optB88-vdW predicts that hexagonal AlTi2N (space group P63/mmc, hexagonal) has a longitudinal sound velocity of 8.50 km s⁻¹, a S-wave velocity V_S of 5.20 km s⁻¹ and a Debye temperature θ_D of 723 K. In experiments on it, the longitudinal speed of sound is 8.553 km/s (polycrystal, resonant ultrasound spectroscopy), the transverse speed of sound is 5100 m/s (211 MAX phase) and the Debye temperature is 692 K (211 MAX phase, calorimetric).